We ran GGA-PBEsol on SnNi [C2/m] and found that its DOS within ~0.2 eV of EF is 0.350 states/eV per atom, its Hill-averaged shear modulus GH is 61.49 GPa, its Young's modulus (Voigt–Reuss–Hill average) is 159.7 GPa, its νH is 0.298, its polycrystalline longitudinal sound velocity is 4.846 km s⁻¹ and its polycrystalline shear wave velocity is 2.597 km s⁻¹.

We ran MS0 on Ni6CrSi [P4/mmm] and found that its total magnetic moment per atom is 0.5 Bohr magnetons per atom.

We ran SOGGA on SnCuLiTe3 [P21/m] and found that its heat of formation is -0.3 eV atom⁻¹.

When H4MnAs3NS6 [R3] (under biaxial strain of +2.25% in the (0001) plane) is calculated with r²SCAN, the mean atomic volume is 19 Å3/atom. When unstrained H4MnAs3NS6 (R3) is measured, the volume is 17.63 Å³/atom (93 K, diffraction).

We ran AM05 on Mo5Hf [Cmmm] and found that its DOS within ~0.2 eV of EF is 0.463 states/eV per atom.

When Mn2Cr [Fd-3m] is calculated with MS2, the mean atomic volume is 11 Å3/atom.

We ran r²SCAN on SrSnTeO6 [P312] and found that its bulk modulus K is 101 GPa.

We ran r²SCAN on IrBa2O4 [I4/mmm] (under biaxial strain of +0.8% in the (100) plane) and found that its c-axis length is 13.47 Å, its density is 8.132 g/cm3, its average nearest-neighbour interatomic distance is 2.224 Å, its minimum first-shell distance around Ir is 1.992 Å, its longest Ir bond length in the first coordination shell is 2.067 Å and its strain perpendicular to the (100) plane is -0.643 %. Experiment gives unstrained IrBa2O4 (K2NiF4-type layered perovskite, tetragonal, I4/mmm) a = 4.03, c = 13.333 Å.

When Al3Ga3N3P2As [P1] is calculated with GGA-PBEsol, the mean atomic volume is 15 Å3/atom.

When ZrCuAu2Te4 [I-42m] is calculated with PET-MAD-S 1.6 (machine-learned potential), the lowest zone-centre optic mode frequency (negative when imaginary) is 20.47 cm⁻¹.

When SnCuAg2Te4 [C2] is calculated with r²SCAN, the DOS within ~0.4 eV of EF is 0.471 states/eV per atom and the total energy with respect to the I-42m-ordered phase is -8.064 meV per atom.

We ran LDA on W2Mo5 [I4/mmm] and found that its DOS within ~0.2 eV of EF is 0.592 states/eV per atom.

When Zn3SSeTe [Imm2] is calculated with BLYP+D3(BJ), the conduction-band effective mass is 0.11 m0.

We ran HSE06+D3(BJ) on NbZr2S3Te3 [P3m1] and found that its calculated band gap Eg is 0.0 eV.

When TaSe5 [Cmcm] (external pressure of 3 GPa) is calculated with HSE06+D3(BJ), the DOS within ~0.4 eV of EF is 0.265 states/eV per atom.

We ran GGA-PBEsol on LiRb2AsF6 [Fm-3m] (remark: doubtful) and found that its conduction-band effective mass is 1.43 m0.

When Al6Mn2YLa [Fm-3m] is calculated with LDA, the mean atomic volume is 18 Å3/atom.

When InGeS3 [C2/m] (external pressure of 1 GPa) is calculated with rev-vdW-DF2 (remark: doubtful), the hole eff. mass (directional harmonic avg.) is 0.655 m0.

We ran r2SCAN-L on GaIn2PAs2 [Pm] and found that its median optical transition energy is 3.711 eV.

We ran HSE on CaRbSbBr6 [P312] and found that its calculated band gap Eg is 3.9 eV.

When Sc2ZrPd [P4/mmm] (+1% biaxial strain in the (001) plane) is calculated with LDA, the calculated band gap Eg is 0.0 eV.

When La5BaS8 [I-4] is calculated with r2SCAN+D4, the DOS within ~0.4 eV of EF is 0.604 states/eV per atom.

When SnGeSSe3 [P3m1] (+2.4% biaxial strain in the (0001) plane) is calculated with SevenNet-0+D3(BJ) (machine-learned potential), the strain energy Es is 8.782 meV per atom and the mean biaxial stress (tension positive) is 2.428 GPa.

When In5Ag [I4/mcm] (external pressure of 2 GPa) is calculated with HSE12, the mean atomic volume is 24 Å3/atom.